## PbC2O4 (C2/c), keeping the SnC2O4 lattice
rVV10 results
remark: without LO-TO splitting
highest-frequency Γ mode without LO–TO splitting: 1529 cm⁻¹

## Au3AgPd6Sb2 (Cm)
PET-MAD-S 1.6 (machine-learned potential) results
remark: without LO-TO splitting
highest-frequency Γ mode without LO–TO splitting: 171 cm⁻¹

## Cu2AgSbTe4 (I-42m), under biaxial strain of +1.5% in the (110) plane, other dimensions fixed
DFT-r2SCAN results
remark: without LO-TO splitting
highest-frequency Γ mode without LO–TO splitting: 164 cm⁻¹

## Sn2AuPd2 (P-3m1)
BEEF-vdW results
remark: without LO-TO splitting
highest-frequency Γ mode without LO–TO splitting: 159 cm⁻¹

## Ba2ZnWO6 (Fm-3m), +3.6% biaxial strain in the (110) plane
DFT-HSE06 results
remark: without LO-TO splitting
highest-frequency Γ mode without LO–TO splitting: 804 cm⁻¹
lab value: unstrained Ba2ZnWO6 (Fm-3m): highest zone-centre phonon 822 cm⁻¹ (powder, Raman)

## ordered BaMg0.5Cd0.5ZnSe3 (C2/m)
DFT-PBEsol results
remark: without LO-TO splitting
highest-frequency Γ mode without LO–TO splitting: 245 cm⁻¹

## InCu2Sr2 (Immm)
DFT-PBEsol results
remark: without LO-TO splitting
highest-frequency Γ mode without LO–TO splitting: 140 cm⁻¹

## YCdKF6 (P312)
DFT-r2SCAN results
remark: without LO-TO splitting
highest-frequency Γ mode without LO–TO splitting: 449 cm⁻¹

## TiMoS4 (R3m)
HSE06+D3(BJ) results
remark: without LO-TO splitting
highest-frequency Γ mode without LO–TO splitting: 489 cm⁻¹

## CdAgNaGeO4 (I-4)
SevenNet-l3i5 (machine-learned potential) results
remark: without LO-TO splitting
highest-frequency Γ mode without LO–TO splitting: 667 cm⁻¹

## ordered Mg0.2Hg0.8S0.8Se0.2 (R3m)
CHGNet 0.3.0 (machine-learned potential) results
remark: without LO-TO splitting
highest-frequency Γ mode without LO–TO splitting: 303 cm⁻¹

## ordered BePbP1.5Sb0.5 (C2)
PET-OMat-S (machine-learned potential) results
remark: without LO-TO splitting
highest-frequency Γ mode without LO–TO splitting: 551 cm⁻¹

## Ga2CuAuSe4 (I-4)
DFT-PBEsol results
remark: without LO-TO splitting
highest-frequency Γ mode without LO–TO splitting: 246 cm⁻¹

## SnHgLi2SeTe3 (Cm), +0.8% [010] uniaxial strain
DFT-PBEsol results
remark: without LO-TO splitting
highest-frequency Γ mode without LO–TO splitting: 371 cm⁻¹

## chalcopyrite SnZnN2 (I-42d), P = 7.5 GPa
DFT-PBEsol results
remark: without LO-TO splitting
highest-frequency Γ mode without LO–TO splitting: 675 cm⁻¹

## AuGeAs2 (C2/m), +0.75% biaxial strain in the (010) plane
DFT-r2SCAN results
remark: without LO-TO splitting
highest-frequency Γ mode without LO–TO splitting: 257 cm⁻¹

## Gd2Si2O7 (C2/m), P = 20 GPa
rigid-ion Morse (force field) results
remark: doubtful: it relaxed to a cell whose proportions differ from the given one's by over 8%; without LO-TO splitting
highest-frequency Γ mode without LO–TO splitting: 1076 cm⁻¹

## RbI2 (C2/m), keeping the CsI2 lattice
DFT-PBEsol results
remark: without LO-TO splitting
highest-frequency Γ mode without LO–TO splitting: 165 cm⁻¹

## B2PSb (I-42d)
DFT-PBEsol results
remark: without LO-TO splitting
highest-frequency Γ mode without LO–TO splitting: 760 cm⁻¹

## AgZnSrBa (F-43m)
DFT-HSE06 results
remark: without LO-TO splitting
highest-frequency Γ mode without LO–TO splitting: 103 cm⁻¹

## AuCNS (R3m)
DFT-PBEsol results
remark: without LO-TO splitting
highest-frequency Γ mode without LO–TO splitting: 2179 cm⁻¹

## GaRhFeZr (F-43m), P = 12 GPa
PET-OMAD-S (machine-learned potential) results
remark: without LO-TO splitting
highest-frequency Γ mode without LO–TO splitting: 249 cm⁻¹

## TiSi (Cmcm)
DFT-r2SCAN results
remark: without LO-TO splitting
highest-frequency Γ mode without LO–TO splitting: 461 cm⁻¹

## InGa4N5 (R3m)
DFT-r2SCAN results
remark: without LO-TO splitting
highest-frequency Γ mode without LO–TO splitting: 736 cm⁻¹

## ZrSc2N3 (I4/mmm)
DFT-PBEsol results
remark: without LO-TO splitting
highest-frequency Γ mode without LO–TO splitting: 580 cm⁻¹

## CdB2O4 (Cccm)
DFT-PBEsol results
remark: without LO-TO splitting
highest-frequency Γ mode without LO–TO splitting: 1218 cm⁻¹

## TiNiAgAl (F-43m), at 8 GPa
BEEF-vdW results
remark: without LO-TO splitting
highest-frequency Γ mode without LO–TO splitting: 289 cm⁻¹

## Cu5Pd3 (Cmmm), +0.8% [001] uniaxial strain
MEAM (force field) results
remark: without LO-TO splitting
highest-frequency Γ mode without LO–TO splitting: 206 cm⁻¹

## Sn2Au (Pnnm), under biaxial strain of +1.5% in the (010) plane
DFT-r2SCAN results
remark: without LO-TO splitting
highest-frequency Γ mode without LO–TO splitting: 162 cm⁻¹

## TiTe2 (I4/mmm)
r2SCAN+rVV10 results
remark: without LO-TO splitting
highest-frequency Γ mode without LO–TO splitting: 198 cm⁻¹

## orthorhombic PtSi (Pnma), under biaxial strain of +1.5% in the (100) plane
DFT-PBEsol results
remark: without LO-TO splitting
highest-frequency Γ mode without LO–TO splitting: 401 cm⁻¹

## ordered Ta0.5Nb0.5SbO5 (Amm2)
DFT-r2SCAN results
remark: without LO-TO splitting
highest-frequency Γ mode without LO–TO splitting: 981 cm⁻¹